DFT results

defect chalcopyrite ZnIn2Se4 | DFT (PBEsol) | theoretical band-gap energy 0.92 eV; vs expt.: band gap = 1.82 eV
LiBeP (P4/nmm) | DFT (PBEsol) | theoretical band-gap energy 1.06 eV
TaAl2B6 (R-3m) | SCAN (remark: doubtful: it includes the strain energy of another functional's geometry) | E_form -0.23 eV atom⁻¹
SrTl (Pm-3m) | DFT (PBE) | V/N 35.3 Å³/atom; vs expt.: volume = 32.92 Å³/atom (diffraction)
AlMo (Cmmm) | DFT (PBEsol) | intrinsic resistivity at 300 K 8.3 micro-ohm cm
antiperovskite Sc3AlC (Pm-3m) | rev-vdW-DF2 | E_form -0.65 eV atom⁻¹
In2AlSb3 (I-4m2) | HSE06@PBE | theoretical Eg^dir 0.868 eV
InAlN2 (P3m1), +1.6% biaxial strain in the (0001) plane | DFT (PBE) | strain energy 5.763 meV/atom | mean in-plane stress σ∥ (positive = tensile) 4.604 GPa
MoSi2-type Ti2Pd, +1.5% biaxial strain in the (001) plane, other dimensions held | DFT (PBEsol) | lowest zone-centre optic mode frequency (negative when imaginary) 146.7 cm-1 | phonon-limited in-plane resistivity ρab at room temperature 15.06 micro-ohm cm | phonon-induced electrical resistivity in the c direction at room temperature 20.32 micro-ohm cm | electron-phonon coupling constant λ 0.294 | mean free path le of conduction electrons at room temperature 7.373 nm
Ta2VNbC2 (P3m1) | revPBE | N(E) within ~0.2 eV of EF 0.361 states/eV per atom
zinc-blende BP, at 10 GPa | r2SCAN meta-GGA | V/N 11.0 Å³/atom; vs expt.: BP (F-43m) at ambient pressure: volume = 11.68 Å³/atom (diffraction)
AlBN2 (R3m), +1.6% biaxial strain in the (0001) plane, other dimensions held | DFT-LDA | theoretical band-gap energy 3.13 eV